Compound & Symmetry & System & Functional & Remark & Result & observed \\
\hline
ordered InTe$_{0.5}$Se$_{0.5}$ & - & free-standing 2D crystal, -1% equibiaxial in-plane strain & DFT (LDA) & - & mean electron effective mass 0.38 electron masses & - \\
monoclinic LiTaO$_{3}$ & No. 15 & -3% isotropic strain within the (100) plane & DFT-PBE & - & energy relative to the unstrained cell 9.366 meV/atom; mean in-plane stress, positive in tension -3.940 GPa & - \\
hexagonal CuIn$_{2}$SnO$_{6}$ & No. 187 & - & LDA+U & - & density of states within about 0.2 eV of the Fermi level 0.132 states/eV per atom; largest spin moment on one atom 0.687 μB & - \\
monoclinic Pt$_{5}$Ni$_{3}$Ge$_{2}$Si$_{6}$ & No. 6 & +2.4% uniaxial strain parallel to [100] & DFT-PBEsol & - & theoretical band gap 0.0 eV & - \\
monoclinic ordered Sn$_{0.5}$Si$_{0.5}$O$_{2}$ & No. 4 & - & DFT-PBE & - & mean distance from the Sn site to its 4 nearest neighbours 1.965 Å & - \\
monoclinic ZrTi$_{5}$N$_{4}$O$_{6}$ & No. 8 & - & MACE-MPA-0+D3(BJ) (machine-learned potential) & - & lowest optical phonon at the zone centre (negative if imaginary) 101.0 cm⁻¹ & - \\
orthorhombic Ca$_{4}$ZrMn$_{3}$O$_{12}$ & No. 38 & - & PBE+U & - & largest spin moment on one atom 3.200 μB & - \\
HfZrTaSe$_{6}$ & - & free-standing 2D crystal & DFT-PBE & - & lattice constant a 6.368 Å; mean distance to the nearest neighbour 2.639 Å; height between the outermost atoms 3.229 Å & - \\
monoclinic Sn$_{2}$GeSi$_{3}$N$_{8}$ & No. 6 & - & HSE06@PBE & - & theoretical band gap 3.2 eV & - \\
Ba2YNbO6 & Fm-3m & - & HSE06@PBE & - & theoretical smallest direct gap 4.829 eV & band gap = 3.8 eV (powder, diffuse reflectance) \\
tetragonal Ba$_{2}$InTaO$_{6}$ & No. 123 & - & DFT-r2SCAN & - & density 7.672 g/cm³; mean distance to the nearest neighbour 2.181 Å; lattice constant a 4.129 Å; lattice constant c 8.462 Å; mean distance from the Ta site to its 6 nearest neighbours 2.021 Å & - \\
tetragonal NaLiI$_{6}$O$_{16}$ & No. 81 & at 10 GPa & DFT-r2SCAN & - & mean electron effective mass 0.58 electron masses & - \\
cubic Hf$_{3}$InN$_{4}$ & No. 221 & - & DFT-r2SCAN & - & volume 12 Å³ per atom & - \\
orthorhombic HfSnSi$_{2}$O$_{8}$ & No. 71 & - & DFT-r2SCAN & - & mean electron effective mass 0.37 electron masses & - \\
tetragonal K$_{3}$Cl$_{2}$Br & No. 139 & +3% uniaxial strain parallel to [110] & DFT-PBEsol & - & volume 33 Å³ per atom & - \\
tetragonal SrHfCu$_{2}$Sb$_{4}$ & No. 99 & - & PET-MAD-S 1.6 (machine-learned potential) & without LO-TO splitting & highest zone-center phonon frequency 183 cm⁻¹ & - \\
GaSe & - & free-standing 2D crystal, +1% uniaxial strain along the shortest lattice vector & DFT-r2SCAN & - & mean electron effective mass 0.16 electron masses & - \\
tetragonal ZrSiTe & No. 129 & at the lattice parameters of ZrGeTe & PBE+D3(BJ) & - & mean distance to the nearest neighbour 2.835 Å; mean distance from the Si site to its 8 nearest neighbours 2.777 Å & - \\
tetragonal Ba$_{2}$ScNbO$_{6}$ & No. 123 & +2% uniaxial strain parallel to [110] & DFT-r2SCAN & - & volume 14 Å³ per atom & - \\
cubic ordered Cs$_{0.25}$K$_{0.75}$ & No. 225 & - & PW91 & - & volume 81 Å³ per atom & - \\
cubic LaB$_{6}$ & No. 221 & +1.5% shear, axes [110] and [001] & PET-OMat-S (machine-learned potential) & without LO-TO splitting & highest zone-center phonon frequency 1261 cm⁻¹ & unstrained LaB6 (Pm-3m): highest zone-centre phonon = 1242 cm⁻¹ (A1g mode, Raman) \\
cubic Ni$_{3}$Sb & No. 221 & - & DFT-PBEsol & - & lowest optical phonon at the zone centre (negative if imaginary) 166.1 cm⁻¹ & - \\
B2NP & P3m1 & - & PET-OMAD-S (machine-learned potential) & - & bulk modulus 214 GPa & - \\
orthorhombic RbPbI$_{2}$Br & No. 47 & at 8 GPa & PBE+D3(BJ) & - & volume 33 Å³ per atom & - \\
trigonal Be$_{2}$BiI & No. 156 & - & DFT-HSE06 & - & theoretical smallest direct gap 0.290 eV & - \\
monoclinic AlBP$_{2}$ & No. 12 & - & rev-vdW-DF2 & - & lattice constant a 24.07 Å; lattice constant b 3.379 Å; lattice constant c 6.028 Å; density 2.738 g/cm³; mean distance to the nearest neighbour 2.036 Å; β of the conventional cell 99.27 ° & - \\
rhombohedral ordered BaS$_{0.5}$Te$_{0.5}$ & No. 166 & +1.5% biaxial strain parallel to (0001), zero out-of-plane strain & PBEsol+D3 & - & energy relative to the unstrained cell 4.024 meV/atom; mean in-plane stress, positive in tension 1.238 GPa & - \\
LiAlW2O8 & P2 & - & PET-OMAD-S (machine-learned potential) & without LO-TO splitting & highest zone-center phonon frequency 920 cm⁻¹ & - \\
monoclinic FePtPdNi & No. 10 & +3% uniaxial strain parallel to [100] & DFT-PBEsol & - & net magnetic moment 1.1 μB per atom & - \\
hexagonal Na$_{2}$Pt & No. 194 & - & PET-OMat-S (machine-learned potential) & - & volume 22 Å³ per atom & - \\
cubic KTaO$_{3}$ & No. 221 & -2% isotropic strain within the (001) plane & DFT-PBEsol & - & theoretical band gap 2.1 eV & unstrained KTaO3 (perovskite, Pm-3m): band gap = 3.6 eV \\
ZrSiO4 & I-4m2 & - & DFT-PBEsol & doubtful & hole mass (harmonic mean over directions) 5.807 m_e & - \\